{"formula": "Cu2NiAl", "sg": "I4/mmm, #139", "xc": "PBEsol", "density [g/cm³]": 7.64, "energy above competing phases [meV/atom]": 60, "states at Fermi level [per eV per atom]": 0.42}
{"formula": "NaNbN2", "sg": "R-3m", "xc": "r²SCAN", "density [g/cm³]": 5.02, "energy above competing phases [meV/atom]": 12, "cohesive energy [eV/atom]": 5.26}
{"formula": "ReCo3Ni2", "sg": "P-62m, #189", "xc": "r²SCAN", "formation energy [eV/atom]": 0.05}
{"formula": "K2Sn3O7", "sg": "Pnma, #62", "xc": "r²SCAN", "shear modulus [GPa]": 47, "Young's modulus [GPa]": 122}
{"formula": "Bi3Ni2CoO8", "sg": "Pmc2_1, #26", "xc": "r2SCAN+U", "largest atomic moment [μB]": 2.70, "magnetisation [T]": 0.00, "lead of parallel spins over the best other order [meV per magnetic atom]": -109}
{"formula": "MgMnGeO4", "sg": "Pnma", "xc": "r2SCAN+U", "density [g/cm³]": 4.40, "energy above competing phases [meV/atom]": 4}
{"formula": "KNaSbAsF10", "sg": "P1, #1", "xc": "derived from HSE06, and from the study of self-trapping (r2SCAN+rVV10, with the carrier's self-interaction removed), with any spin-orbit correction", "calculated band gap, with any spin-orbit shift, less the depth of the self-trapped hole's level [eV]": 1.57}
{"formula": "SiO2", "sg": "P6/mmm", "xc": "r²SCAN", "volume [Å³/atom]": 15.8, "observed": "SiO2 (P3221): volume = 13.03 Å³/atom (diffraction)"}
{"formula": "Cs5BiHfO3", "sg": "P2_1/m, #11", "xc": "r2SCAN+rVV10", "calculated least direct gap [eV]": 1.26}
{"formula": "ordered ZnIn0.75Ga0.25AsTe", "sg": "P1, #1", "xc": "HSE06", "calculated band gap [eV]": 1.29}
{"formula": "Be2NiAl2GeO8(101)", "sg": "P2_1/c, #14", "xc": "r2SCAN+U", "surface energy [J/m2]": 1.92}
{"formula": "LaZr3N5", "sg": "P2/m, #10", "xc": "r²SCAN", "formation energy [eV/atom]": -1.68}
{"formula": "Rh2Cu2Zn2Ge(110)", "sg": "I4/mmm, #139", "xc": "r²SCAN", "remark": "on (110), next to Cu and Rh", "energy of H2's fragments side by side in r2SCAN [eV]": -0.65}
{"formula": "Cu11Au7Si2", "sg": "C2, #5", "xc": "r²SCAN", "net magnetic moment [μB/atom]": 0.00}
{"formula": "Nb2Mo3O14", "sg": "Imm2", "xc": "r2SCAN+rVV10", "formation energy [eV/atom]": -2.37}
{"formula": "Sm(SeO4)(OH)", "sg": "P-1", "xc": "r2SCAN+rVV10", "remark": "4f moments left out", "net magnetic moment [μB/atom]": 0.00}
{"formula": "AlSF(112)", "sg": "P4_2/mmc, #131", "xc": "r²SCAN", "surface energy [J/m2]": 0.85}
{"formula": "AgFe(CO3)(SeO3)", "sg": "R3, #146", "xc": "r2SCAN+U+rVV10", "volume [Å³/atom]": 11.7}
{"formula": "WPt(001)", "sg": "Pmma, #51", "case": "slab: large", "xc": "r²SCAN", "adsorption energy of H2O by r2SCAN [eV]": -0.36, "adsorption energy of NH3 by r2SCAN [eV]": -0.78, "adsorption energy of H2O less that of NH3 by r2SCAN [eV]": 0.42}
{"formula": "ordered Ba2Mg0.5Zn0.5TeO6", "sg": "R-3m, #166", "xc": "r2SCAN+rVV10", "bulk modulus [GPa]": 135}
{"formula": "CsY4Th3As6Te2", "sg": "R-3m, #166", "xc": "r²SCAN", "bulk modulus [GPa]": 67}
{"formula": "Ag4GaTa3O12(010)", "sg": "P2_1/m, #11", "xc": "r²SCAN", "surface energy [J/m2]": 0.91}
{"formula": "V2CSe2", "sg": "P-3m1, #164", "xc": "r²SCAN", "shear modulus [GPa]": 35, "Young's modulus [GPa]": 86}
{"formula": "RbCrTiO4", "sg": "P2_1/m, #11", "xc": "r²SCAN", "shear modulus [GPa]": 39, "Young's modulus [GPa]": 102}
{"formula": "Mg11As4Se5", "sg": "I-4m2, #119", "case": "gap: HSE06, wavelength: 589, thickness: 500", "xc": "r2SCAN with independent particles and HSE06's gap, at long wavelengths", "long-wave refractive index by independent particles": 2.38, "long-wave birefringence by independent particles": 0.021}
{"formula": "CsCl-type cobalt monosilicide", "xc": "r²SCAN", "root-mean-square Fermi velocity [10⁵ m/s]": 5.56, "plasma frequency along a [eV]": 4.88, "plasma frequency along b [eV]": 4.88, "plasma frequency along c [eV]": 4.88}
{"formula": "ThPt3", "sg": "Cmcm, #63", "xc": "r²SCAN", "calculated band gap [eV]": 0.00}
{"formula": "Na2Ba4Ca3MgB6N12", "sg": "C2/m, #12", "xc": "r²SCAN", "formation energy [eV/atom]": -1.18}
{"formula": "fergusonite-type neodymium orthotantalate", "xc": "r2SCAN0", "remark": "4f levels left out", "calculated band gap [eV]": 6.82}
{"formula": "Li2H4TeO6", "sg": "C2/c, #15", "xc": "r2SCAN+D4", "shear modulus [GPa]": 36, "Young's modulus [GPa]": 88}
{"formula": "Sr12Ta7IO32", "sg": "P1, #1", "xc": "HSE06", "formation energy [eV/atom]": -2.89}
{"formula": "Ir2Si", "sg": "P4/nmm, #129", "xc": "r²SCAN", "density [g/cm³]": 15.96, "energy above competing phases [meV/atom]": 298, "cohesive energy [eV/atom]": 6.57, "states at Fermi level [per eV per atom]": 0.89, "observed": "Ir2Si (Pnma): density = 17.066 g/cm³ (X-ray)"}